{"compound": "Ga4AlP4Sb", "space_group": "Imm2", "system": "-3% biaxial strain in the (001) plane", "method": "DFT-r2SCAN", "atomic volume [Å³ per atom]": 21.1}
{"compound": "Tl5P3S3", "space_group": "Pmm2, #25", "method": "MS1", "ΔE_f [eV per atom]": 0.09}
{"compound": "Zr2Co2Au", "space_group": "Immm, #71", "method": "DFT-PBEsol", "remark": "without LO-TO splitting", "highest-frequency Γ mode without LO–TO splitting [cm⁻¹]": 280}
{"compound": "BaSrPtCl", "space_group": "P2_1/m, #11", "method": "DFT-PBEsol", "calculated bandgap energy [eV]": 0.00}
{"compound": "BaCaZnIn", "space_group": "F-43m, #216", "method": "vdW-DF-cx", "atomic volume [Å³ per atom]": 30.5}
{"compound": "CuF3", "space_group": "P6_322, #182", "method": "PET-MAD-S 1.6 (machine-learned potential)", "remark": "without LO-TO splitting", "highest-frequency Γ mode without LO–TO splitting [cm⁻¹]": 537}
{"compound": "TeSe2", "space_group": "Cmmm, #65", "method": "MS-PBEl", "remark": "doubtful: it includes the strain energy of another functional's geometry", "energy difference ΔE with respect to the C2 phase [meV atom⁻¹]": 61.74}
{"compound": "BeCu2Cl4", "space_group": "I-42m", "method": "BEEF-vdW", "atomic volume [Å³ per atom]": 21.5}
{"compound": "CdMgS2", "space_group": "R3m, #160", "method": "DFT-r2SCAN", "min. optical phonon freq. at Γ (imag. as negative) [cm⁻¹]": 36.29}
{"compound": "Nb4VCrC2N4", "space_group": "Cm", "method": "DFT-HSE06", "calculated bandgap energy [eV]": 0.00}
{"compound": "ScPtCu", "space_group": "Cmcm, #63", "method": "DFT-PBEsol", "density of electronic states g(E) within roughly 0.2 eV on either side of the Fermi level [states/eV per atom]": 0.621, "shear modulus (VRH average) [GPa]": 47.97, "VRH Young's modulus [GPa]": 129.8, "direction-averaged Drude plasma frequency [eV]": 4.120, "direction-averaged resistivity scaling figure of merit (ρ_0λ) [10⁻¹⁶ Ω m²]": 14.23, "Poisson's ratio (Hill)": 0.353}
{"compound": "Hf2Sn3S10", "space_group": "P-3m1", "method": "rVV10", "atomic volume [Å³ per atom]": 23.3}
{"compound": "2H-Si", "lab value": "Si (diamond structure, Fd-3m): smallest direct gap 3.35 eV (at Gamma point)", "method": "CAM-B3LYP", "calculated min. direct gap [eV]": 4.512}
{"compound": "Sr2NiO2F2", "space_group": "I4/mmm, #139", "method": "MS-B86bl", "remark": "doubtful: it includes the strain energy of another functional's geometry", "ΔE_f [eV per atom]": -2.54}
{"compound": "Ga2Sb", "space_group": "P6_3/mmc, #194", "system": "+2.4% uniaxial strain along [0001], other dimensions held", "method": "DFT-PBEsol", "remark": "doubtful", "strain energy E_s [meV atom⁻¹]": 3.277}
{"compound": "Mg3ZnO4", "space_group": "Pmm2, #25", "system": "+3% biaxial strain in the (001) plane", "method": "mTASK", "calculated bandgap energy [eV]": 3.80}
{"compound": "VSnPtSe6", "space_group": "Cm, #8", "method": "rVV10", "magnetization M [μ_B/atom]": 0.15}
{"compound": "LiLa2CuO2S2", "space_group": "P-4m2, #115", "method": "evGW0@r2SCAN", "calculated bandgap energy [eV]": 3.53}
{"compound": "RbRhTe2", "space_group": "P-3m1, #164", "system": "on the lattice of KRhTe2", "method": "LAK", "calculated bandgap energy [eV]": 0.82}
{"compound": "ZnHg4Se5", "space_group": "I-4m2, #119", "system": "on the lattice of CdHg4Se5", "method": "DFT-PBEsol", "mean nearest-neighbour distance [angstrom]": 2.636, "mean Zn-site bond distance (CN = 4) [angstrom]": 2.522}
{"compound": "SnGe3", "space_group": "R3m, #160", "system": "+1% biaxial strain in the (0001) plane, other dimensions held", "method": "DFT-r2SCAN", "calculated bandgap energy [eV]": 0.00}
{"compound": "MgTiF6", "space_group": "Fm-3m, #225", "method": "DFT (LDA)", "ΔE_f [eV per atom]": -3.68}
{"compound": "Al2SiS", "space_group": "I-42d, #122", "method": "DFT-PBEsol", "C13 [GPa]": 52.48, "C33 [GPa]": 103.0, "C44 [GPa]": 42.71, "Poisson's ratio (Hill)": 0.293, "polycrystalline longitudinal sound velocity [km s⁻¹]": 7.168, "transverse acoustic velocity v_T in polycrystalline form [km s⁻¹]": 3.879}
{"compound": "Cd5MgS4Se2", "space_group": "Pmm2", "method": "SevenNet-0 (machine-learned potential)", "ΔE_f [eV per atom]": -0.75}
{"compound": "MgCd4O5", "space_group": "I-4", "method": "PBEsol0+SOC", "calculated bandgap energy [eV]": 2.22}
{"compound": "Mg2Hf2Ti", "space_group": "I4/mmm, #139", "method": "DFT-PBEsol", "C33 [GPa]": 104.6, "C44 [GPa]": 55.30, "Poisson's ratio (Hill)": 0.248, "polycrystalline longitudinal sound velocity [km s⁻¹]": 4.208, "transverse acoustic velocity v_T in polycrystalline form [km s⁻¹]": 2.435, "Debye temperature from elastic constants [K]": 293.0}
{"compound": "Zr2VIn", "space_group": "P4/mmm", "system": "on the lattice of Zr2TaIn", "method": "DFT-HSE06", "remark": "doubtful", "magnetization M [μ_B/atom]": 0.44}
{"compound": "rutile GeO2", "space_group": "P42/mnm", "system": "-2% uniaxial strain along [110]", "lab value": "unstrained GeO2 (P42/mnm): static permittivity 14.5 (single crystal, in the basal plane, infrared reflectance)", "method": "DFT-PBEsol", "ε(0)": 13.4}
{"compound": "Fe7Al2", "space_group": "P-3m1", "system": "+3.6% biaxial strain in the (0001) plane, other dimensions held", "method": "DFT-HSE06", "calculated bandgap energy [eV]": 0.00}
{"compound": "MnPt5", "space_group": "P2/m", "method": "DFT-PBEsol", "atomic volume [Å³ per atom]": 14.7}
{"compound": "Li4SSe", "space_group": "P4/mmm", "method": "PET-MAD-S 1.6 (machine-learned potential)", "ΔE_f [eV per atom]": -1.48}
{"compound": "YAsO2S", "space_group": "P3m1", "method": "DFT-PBEsol", "atomic volume [Å³ per atom]": 15.0}